Computed values

* Nd₁₀OSe₁₄ [#142]: optB88-vdW lattice constant a 15.732 Å, lattice constant c 20.810 Å [experiment: a = 15.598, c = 20.629 Å (293 K, diffraction)]
* Y₅Si₃ [#193]: r²SCAN+D4 lattice constant a 8.436 Å, lattice constant c 6.376 Å [experiment: a = 8.403, c = 6.303 Å (Mn5Si3 type)]
* cubic vacancy-ordered double perovskite Rb₂TeI₆: r2SCAN meta-GGA lattice constant a 11.770 Å
* monoclinic Cu₂GeS₃ [#9]: OFR2 volume 18.1 Å³ per atom
* PrAs [#225]: RPBE lattice constant a 6.143 Å [experiment: a = 6 Å (NaCl type (B1))]
* PtSe₂ [#164]: DFT (PBEsol) lattice constant a 3.760 Å, lattice constant c 4.869 Å [experiment: a = 3.72, c = 5.06 Å (CdI2 type (C6))]
* MnP-type NiSi [#62]: PBE+D3 volume 11.8 Å³ per atom [experiment: volume = 12.15 Å³/atom (diffraction)]
* CoTiO₃ [#148]: r²SCAN+U volume 10.3 Å³ per atom [experiment: volume = 10.27 Å³/atom (diffraction)]
* Sm₂Ti₂O₅S₂ [#139]: vdW-DF3-opt2 energy of formation -3.09 eV per atom
* KYbSiS₄ [#4]: DFT (PBE) spin moment of Yb 0.55 μB
* ThOSe [#129]: vdW-DF3-opt2 lattice constant a 4.023 Å, lattice constant c 7.042 Å [experiment: a = 4.018, c = 7.02 Å (single crystal, 100 K, single-crystal X-ray diffraction)]
* yellow InCl: B3LYP (remark: it relaxed far from the starting structure) energy of formation -1.06 eV per atom [experiment: formation enthalpy = -186.2 kJ/mol (cubic, 298 K)]
* A7 Sb: MS2, Reuss's bound, as under hydrostatic pressure bulk modulus 47 GPa [experiment: bulk modulus = 39.7 GPa]
* Heusler Co₂FeGe: r²SCAN+rVV10 volume 11.5 Å³ per atom
* ReCl3 [R-3m]: HSE06 hybrid DFT (remark: it relaxed far from the starting structure) volume 31.3 Å³ per atom [experiment: volume = 26.13 Å³/atom (diffraction)]
* zincblende ZnTe: optB88-vdW longitudinal speed of sound 3.67 km/s, transverse speed of sound 1.99 km/s, Debye temperature 213 K [experiment: longitudinal speed of sound = 3.8 km/s (298 K), Debye temperature = 223 K]
* olivine-type Cd2GeO4 [Pnma], on the r2SCAN structure: mTASK calculated least direct gap 3.01 eV
* NaBrO₃ [#198]: HSEsol elastic constant C33 59.7 GPa, elastic constant C44 17.8 GPa, elastic constant C66 17.8 GPa [experiment: C44 = 15.05 GPa (single crystal)]
* KSb5S8 [Pc]: PBE0 lattice constant a 8.481 Å, lattice constant b 19.842 Å, lattice constant c 12.531 Å, cell angle β 132.18 degrees
* Ba₂ZnSi₂O₇ [#15]: HSE06 hybrid DFT lattice constant a 8.450 Å, lattice constant b 10.753 Å, lattice constant c 8.466 Å, cell angle β 110.86 degrees
* bcc Cr: BLYP elastic constant C33 385 GPa, elastic constant C44 79.0 GPa, elastic constant C66 79.0 GPa [experiment: C44 = 100 GPa (bcc)]
* rocksalt VN: OFR2 elastic constant C33 657 GPa, elastic constant C44 130 GPa, elastic constant C66 130 GPa [experiment: VN (Fm-3m): C44 = 133 GPa (film, line-focus acoustic microscopy)]
* C14 YOs₂ [#194]: BEEF-vdW net moment 0.00 μB per atom
* CsYHgSe3 [Cmcm]: DFT (PBEsol) energy of formation -1.26 eV per atom